Simulation summary

According to vdW-DF-C09, the (11-20) facet of ordered LiTa0.5Nb0.5O3 [#148] (5.2 Å film) has a calculated minimum direct band gap of 3.329 eV. According to MACE-MPA-0 (machine-learned potential), Mn_W in ordered W0.5Mo0.5GeSi [#99] (1 in 4) has a substitutional energy of 0.2 eV. According to rSCAN, rubidium yttrium cadmium nitride (RbYCdN2) [#25] has a calculated widest band gap in the vicinity of the Fermi level of 0.389 eV and a calculated highest occupied to lowest unoccupied eigenvalue gap of 0.389 eV. According to r2SCAN, P_O in a sheet of sodium hydroxide (25% P) (remark: doubtful) has a largest atomic spin magnetic moment of 0.086 Bohr magnetons. At the SevenNet-0 (machine-learned potential) level, LiGaS2 [I-42d] shows a lowest zone-centre optic mode frequency (negative when imaginary) of 107.5 cm⁻¹. According to PBEsol, the (010) surface of TiSi [Cmmm] (12.4 Å film) has a surface energy σ of 1.4 J m⁻². At the PBE level, Va_N^{×} (site 3 of 8) in ordered Si0.5Ge2.5N4 [#6] (28-atom cell) shows a mean outward relaxation of the nearest neighbours around the defect of -0.107 Å and a largest displacement of a host atom of 0.141 Å. According to PBEsol, sodium manganese phosphide (NaMnP) [#129] has a lattice parameter a of 3.707 Å, a c-axis length of 7.024 Å, a D_calc of 3.747 g/cc, an avg. NN distance rNN of 2.471 Å and a shortest nearest-neighbor distance of 2.268 Å. Experiment gives NaMnP (Cu2Sb type, P4/nmm) a density of 3.13 g/cm³ (measured density). According to r2SCAN, the (311) surface of Cu [Fm-3m] (7.5 Å film) has an E_vac − EF of 4.5 eV. In the lab, the (311) surface of Cu (Fm-3m) shows a work function of 4.42 eV ((311) face). According to SCAN, Va_C^{×} (site 2 of 3) in Pb2Si3C5 [#5] (30-atom cell, from the pure elements) (remark: doubtful: it includes the strain energy of another functional's geometry) has an energy of formation of 1.2 eV. According to HSEsol, Nd2CuO4 [I4/mmm] has a largest atomic spin magnetic moment of 2.786 Bohr magnetons. Experiment gives it an ordered moment of 1.3 μB (for Nd, roughly, at 0.4 K, by neutron scattering, on a single crystal). According to LDA, a sheet of Fe2AsCl [P4mm] (4 layers) has a calculated VBM–CBM gap of 0.0 eV. At the LAK level, Bi_Si in B20 nickel monosilicide [#198] (25% Bi) shows a DOS near EF (about ±0.4 eV) of 0.438 states/eV per atom. At the r2SCAN level, Ag3W [Fm-3m] (remark: doubtful: it includes the strain energy of another functional's geometry) shows a formation enthalpy of 0.9 eV atom⁻¹. At the PBE level, the (11-20) facet of ordered In0.4Ga0.2Al0.4P [#160] (4.0 Å film) shows a calculated minimum direct band gap of 2.136 eV. At the PBE+D3(BJ) level, a two-dimensional crystal of zinc titanium antimonide (ZnTiSb2) [#160] (3 layers) (remark: doubtful) shows an E_vac − EF of 4.4 eV.